First-principles data

[PBE+D3(BJ)] zinc-blende gallium(III) arsenide (space group F-43m, no. 216), +0.8% strain applied along the [110] axis (remark: without LO-TO splitting): highest phonon wavenumber at q = 0 (without LO–TO splitting) = 268 1/cm [measured: unstrained GaAs (F-43m): highest zone-centre phonon 268.2 cm⁻¹ (far-infrared ellipsometry)]
[r²SCAN] β-trilithium phosphate (space group Pmn2_1, no. 31) (remark: without LO-TO splitting): highest phonon wavenumber at q = 0 (without LO–TO splitting) = 1055 1/cm [measured: highest zone-centre phonon 1093 cm⁻¹ (powder, infrared absorption)]
[PET-MAD-S 1.6+D3(BJ) (machine-learned potential)] LiHgP (space group F-43m, no. 216), +2% isotropic strain within the (111) plane (remark: without LO-TO splitting): highest phonon wavenumber at q = 0 (without LO–TO splitting) = 267 1/cm
[EAM (force field)] TiTaNi3Al3 (space group R3m, no. 160) (remark: without LO-TO splitting): highest phonon wavenumber at q = 0 (without LO–TO splitting) = 267 1/cm
[PET-OMat-S (machine-learned potential)] CsK (space group Pm-3m, no. 221), -2% isotropic strain within the (001) plane (remark: without LO-TO splitting): highest phonon wavenumber at q = 0 (without LO–TO splitting) = 51 1/cm
[PET-OMat-S (machine-learned potential)] barium tin oxide (space group Pm-3m, no. 221), using the SrSnO3 cell parameters (remark: without LO-TO splitting): highest phonon wavenumber at q = 0 (without LO–TO splitting) = 645 1/cm [measured: BaSnO3 (cubic perovskite, Pm-3m): highest zone-centre phonon 723 cm⁻¹ (single crystal, LO3 mode, flux-grown, far-IR spectroscopy)]
[PBE] GeSiC2 (space group R3m, no. 160) (remark: without LO-TO splitting): highest phonon wavenumber at q = 0 (without LO–TO splitting) = 897 1/cm
[PBE] B2 PtAl (remark: without LO-TO splitting): highest phonon wavenumber at q = 0 (without LO–TO splitting) = 210 1/cm
[PET-MAD-S 1.6+D3(BJ) (machine-learned potential)] Pt3S2Se4 (space group C2/m), -1.6% biaxial strain in the (001) plane (remark: without LO-TO splitting): highest phonon wavenumber at q = 0 (without LO–TO splitting) = 322 1/cm
[Stillinger-Weber (force field)] wurtzite cadmium(II) telluride (space group P6_3mc, no. 186), +3% biaxial strain in (0001), no Poisson relaxation (remark: without LO-TO splitting): highest phonon wavenumber at q = 0 (without LO–TO splitting) = 162 1/cm [measured: unstrained CdTe (F-43m): highest zone-centre phonon 141 cm⁻¹ (Raman scattering)]
[PET-OMat-S (machine-learned potential)] CuPt-ordered InGaSb2 (space group R3m), +1.5% biaxial strain in the (0001) plane, other dimensions held (remark: without LO-TO splitting): highest phonon wavenumber at q = 0 (without LO–TO splitting) = 186 1/cm
[PBE+D3(BJ)] ZnSn3O4 (space group I4mm, no. 107), +1% strain applied along the [001] axis (remark: without LO-TO splitting): highest phonon wavenumber at q = 0 (without LO–TO splitting) = 552 1/cm